First-principles data

At the HSE06 hybrid DFT level, Ti₄Mg₂CN (P3̄m1, no. 164) (uniaxial strain ∥ [0001]: -3%, transverse dimensions constant) shows a calculated energy gap of 0.00 eV. At the HSE06 hybrid DFT level, CoMoV₃Ti₃ (Fmm2, no. 42) (remark: doubtful: it includes the strain energy of another functional's geometry) shows a formation energy from the elements of 0.09 eV per atom. At the r2SCAN meta-GGA level, Tl2Al2Se3S (Pm) (remark: doubtful) shows a refractive index n (λ = 193 nm) of 1.831. At the HSE12s level, MnGe (P213) (+3% uniaxial strain along [001]) shows a DOS within ~0.2 eV of EF of 0.498 states/eV per atom, a spin polarization P close to the Fermi level of -39.25 % and a highest spin magnetic moment among all atomic sites of 3.644 μ_B. Experimentally, MnGe (P213) has an ordered moment of 1.81 μB (for Mn, in a model of a helix of constant moment, at 1.8 K, by neutron diffraction, on a powder). According to DFT-LDA, CsCN5O2 (Cc) (on the lattice of RbCN5O2) has a calculated minimum direct band gap of 2.723 eV. According to DD-RSH-CAM, AlSF (P1̄, no. 2) has a calculated energy gap of 6.09 eV. According to AK13, C₇H₃F₂N (P2₁/m, no. 11) has a calculated energy gap of 3.79 eV. At the DFT (PBEsol) level, C₄H₁₀F₄GeS₂ (P2₁/c, no. 14) (at 6 GPa) shows a calculated minimum direct band gap of 4.565 eV. At the DFT (PBEsol) level, TaRu (P4/mmm) (+1% biaxial strain in the (100) plane) shows a calculated energy gap of 0.00 eV. According to r²SCAN+D4, C₂₈H₁₈N₂O₂ (P2₁/c, no. 14) (at 1.5 GPa) has a volume of 8.5 Å3/atom. In experiments on C28H18N2O2 (P21/c) at ambient pressure, the volume is 9.75 Å³/atom (296 K, diffraction). According to HSE06 hybrid DFT, MnSrO₃ (R3̄c, no. 167) (remark: not the ground state) has a calculated energy gap of 0.63 eV. Experimentally, MnSrO3 (4H hexagonal perovskite, P63/mmc) has a band gap of 2.5 eV (film, UV-Vis transmission). At the mBEEF level, Ge₃Sn₆C (R3m, no. 160) shows a calculated energy gap of 0.00 eV. According to GFN1-xTB (tight binding), Al₇P₂As₃Sb₂ (R3m, no. 160) has a volume of 22.5 Å3/atom. At the DFT (PBEsol) level, MoW₃O₁₂ (Pmmm, no. 47) (+0.8% (010) biaxial strain) (remark: doubtful) shows a hole effective mass mh* harmonically averaged over directions of 1.703 mₑ. According to HSE06+D3, C₄H₉PO₄Se (Pc, no. 7) has a volume of 11.3 Å3/atom. According to PBEsol+DMFT, VNbTaN₃ (P3m1, no. 156) (+0.5% (0001) biaxial strain) has a largest persistent d-electron local moment in the paramagnet of 0.088 μ_B, a maximum equal-time d-shell moment of 1.687 μ_B and a quasiparticle mass renormalisation of 1.139. At the HSE06 hybrid DFT level, HgPbTe2 (P-4m2) shows a formation energy from the elements of -0.22 eV per atom. According to DFT-LDA, NaNCO (R3m, no. 160) has an electron effective mass m* of 0.65 mₑ. According to HSE06 hybrid DFT, In3PAsSb (Pm) (-2.4% uniaxial strain along [100]) has a calculated energy gap of 0.31 eV. At the MACE-MPA-0 (machine-learned potential) level, Zr₂MgCaO₆ (Pmn2₁, no. 31) shows a formation energy from the elements of -3.25 eV per atom. At the PET-MAD-S 1.6+D3(BJ) (machine-learned potential) level, NaKFrSb (P3̄m1, no. 164) (constrained to the FrRbNaSb lattice) shows a C44 of 9.67 GPa, an isotropic Poisson ratio (VRH) of 0.149, a polycrystalline longitudinal elastic wave velocity vl of 2.360 km/s, a transverse wave speed cT in a polycrystalline solid of 1.515 km/s and a Debye temperature ΘD from the average sound velocity of 141.3 K. At the BEEF-vdW level, AgPtBa₄ (C2/m, no. 12) shows a DOS within ~0.2 eV of EF of 0.819 states/eV per atom. According to DFT-LDA, PdCa₂H₄ (I4/mmm, no. 139) has a lowest q = 0 optical phonon frequency ν_opt (minus sign if imaginary) of 134.3 cm⁻¹. At the DFT-LDA level, Ti3Pt2NiGe3 (P3m1) (remark: doubtful: it includes the strain energy of another functional's geometry) shows a formation energy from the elements of -0.84 eV per atom.